MS1 run on CaMg4Ge3 [No. 123] finished: mean atomic volume = 22.0 Å^3/atom
r2SCAN run on CaZnIn [No. 12] finished: mean atomic volume = 23.7 Å^3/atom
BLYP run on NbMoN [No. 129], ε_biax = -2% in the (001) plane finished: mean atomic volume = 12.8 Å^3/atom
PBEsol run on TiGeSi2O8 [No. 71], ε_biax = -0.8% in the (001) plane finished: mean atomic volume = 8.7 Å^3/atom
r2SCAN+rVV10 run on In2ZrF6 [No. 164], ε_biax = -3.6% in the (0001) plane finished: mean atomic volume = 16.9 Å^3/atom
r2SCAN+D3(BJ) run on BN [No. 216], -1% strain applied along the [001] axis finished: mean atomic volume = 5.8 Å^3/atom [experiment: unstrained BN (F-43m): volume 5.91 Å³/atom (diffraction)]
r2SCAN-L run on RuAl2 [No. 123] finished: mean atomic volume = 16.7 Å^3/atom
PET-OMat-S (machine-learned potential) run on Mg2LaHg2 [Fmmm] finished: mean atomic volume = 25.7 Å^3/atom
PET-OMat-S+D3(BJ) (machine-learned potential) run on GaCl [No. 63] (remark: doubtful: it relaxed to a cell whose proportions differ from the given one's by over 8%) finished: mean atomic volume = 26.3 Å^3/atom
r2SCAN run on ScAuAg [No. 107], -2% strain applied along the [110] axis finished: mean atomic volume = 18.2 Å^3/atom
r2SCAN0 run on Cu8SeO3 [No. 216] finished: mean atomic volume = 15.3 Å^3/atom
PBEsol run on Sr2As [No. 139] finished: mean atomic volume = 31.5 Å^3/atom
r2SCAN run on Zr3TiIn2C2 [P3m1] finished: mean atomic volume = 17.6 Å^3/atom
HSE06 run on Ga2AlAs3 [No. 186] finished: mean atomic volume = 22.9 Å^3/atom
PET-OMAD-S+D3(BJ) (machine-learned potential) run on SbF3 [Ama2], at 0.5 GPa finished: mean atomic volume = 14.8 Å^3/atom [experiment: SbF3 (Ama2) at ambient pressure: volume 16.76 Å³/atom (diffraction)]
LDA run on PbSn4Te5 [No. 12] finished: mean atomic volume = 30.8 Å^3/atom